Calculated properties

## CuAu-ordered GaP0.5As0.5, under biaxial strain of -2% in the (001) plane
WC results
volume: 21.3 Å³/atom

## Mg6SSe4Te (P3m1)
PBEsol results
volume: 26.6 Å³/atom

## Ga2Li2S6Si (Cc), constrained to the Li2In2SiS6 lattice
MACE-MPA-0+D3(BJ) (machine-learned potential) results
bulk modulus: 29 GPa

## CaLaNi4Ge4 (P4/mmm)
PBEsol results
remark: without LO-TO splitting
top optical phonon: 256 cm-1

## Ba2UP2O10 (C2/m), +0.75% biaxial strain in the (100) plane
PBEsol results
volume: 15.6 Å³/atom
expt.: unstrained Ba2UP2O10 (C2/m): volume = 15.35 Å³/atom (293 K, diffraction)

## CeORuSb (P4/nmm)
HSE06 results
volume: 19.5 Å³/atom

## Hf3Zr2Se7Te3 (P3m1)
vdW-DF-C09 results
density of states within about 0.4 eV of the Fermi level: 0.224 states/eV per atom

## Cd6S5Se (R3m), at 1 GPa
PET-MAD-S 1.6 (machine-learned potential) results
volume: 25.5 Å³/atom

## ordered RhSbSe0.25S0.75 (R3), under biaxial strain of +3% in the (0001) plane
r2SCAN results
volume: 19.7 Å³/atom

## SiGeO4 (I-4)
HSE06 results
volume: 15.8 Å³/atom

## Rb2AgLuF6 (rubidium silver lutetium fluoride) (Fm-3m)
r2SCAN results
reflectance at 589 nm: 4.235 %
refractive index at 589 nm: 1.518
extinction coefficient at 589 nm: 0.000
refractive index at 193 nm: 1.653
extinction coefficient at 193 nm: 0.075

## GaHS (Amm2)
rev-vdW-DF2 results
calculated band gap: 1.70 eV

## S2Se2SnTi (P-3m1)
PBEsol+DMFT results
largest lasting moment of a d shell in the paramagnet: 0.000 μB
largest instantaneous moment of a d shell: 1.454 μB
mass enhancement of the quasiparticles: 1.089

## Hf3Se9Ta2Te (P3m1)
r2SCAN+rVV10 results
energy of formation: -1.22 eV/atom

## D023 MnPd3 (I4/mmm), -4.5% (001) biaxial strain, out-of-plane dimension fixed
PBEsol results
net moment: 1.07 μB/atom

## ordered In0.2Al0.8P0.8As0.2 (Imm2)
SOGGA11 results
shear modulus (Hill average): 34.13 GPa
Young's modulus (Hill average): 89.81 GPa
Poisson's ratio (Hill average): 0.316
Vickers hardness (empirical estimate): 5.154 GPa
longitudinal speed of sound in a polycrystal: 6.296 km/s

## CdZnTiSe4 (cadmium zinc titanium selenide) (I-4)
PET-OMat-S (machine-learned potential) results
bulk modulus: 25 GPa

## ordered YAs0.5Sb0.5 (P3m1)
r2SCAN+rVV10 results
density of states within about 0.2 eV of the Fermi level: 0.137 states/eV per atom

## In3VO7 (indium vanadium oxide) (R3m)
PET-MAD-S 1.6+D3(BJ) (machine-learned potential) results
volume: 14.6 Å³/atom

## ordered In0.5Ga0.25Al0.25Sb (Amm2), under biaxial strain of +1% in the (001) plane
vdW-DF-C09 results
volume: 32.5 Å³/atom

## Fe2CoMn3Ni2 intermetallic (R3m)
PET-OMat-S (machine-learned potential) results
volume: 10.8 Å³/atom

## tungstia (WO3) (P-421m), under biaxial strain of +0.5% in the (110) plane
MACE-MPA-0 (machine-learned potential) results
volume: 14.5 Å³/atom
expt.: unstrained WO3 (P21/c): volume = 13.24 Å³/atom (diffraction)

## FeCo3Pt2Ni2 intermetallic (P-4m2), at 4 GPa
LDA results
calculated band gap: 0.00 eV

## ordered ZrSnS2.5Se1.5 (P3m1), at 4 GPa
HSE06+D3 results
change in volume: -10.93 %

## Co2IrNi3Ga2 intermetallic (P-4m2)
HSE06 results
net moment: 0.60 μB/atom

## TiFeN (titanium iron nitride) (P4/nmm)
rMS-RPBEl results
density of states within about 0.2 eV of the Fermi level: 0.504 states/eV per atom
spin polarisation near the Fermi level: -23.95 %
largest spin moment on one atom: 2.558 μB

## Sc4S3 (scandium sulfide) (Cmmm), under +3.38% shear between [010] and [100]
PBEsol results
calculated band gap: 0.00 eV

## CuAl8 intermetallic (I4/mmm)
r2SCAN results
bulk modulus: 99 GPa

## Ba2Au4Zn3Ga intermetallic (P-4m2), +4.5% (001) biaxial strain, out-of-plane dimension fixed
MACE-MPA-0 (machine-learned potential) results
energy relative to the unstrained cell: 27.59 meV/atom
mean in-plane stress, positive in tension: 3.809 GPa

## SnAu2H8 (P-1), +1.6% uniaxial strain along [100]
r2SCAN+rVV10 results
calculated band gap: 0.00 eV

## D03 trimanganese silicide, under biaxial strain of +1% in the (001) plane
r2SCAN results
net moment: 1.77 μB/atom

## InGa2Al3As6 (indium gallium aluminum arsenide) (P3m1)
r2SCAN results
volume: 23.7 Å³/atom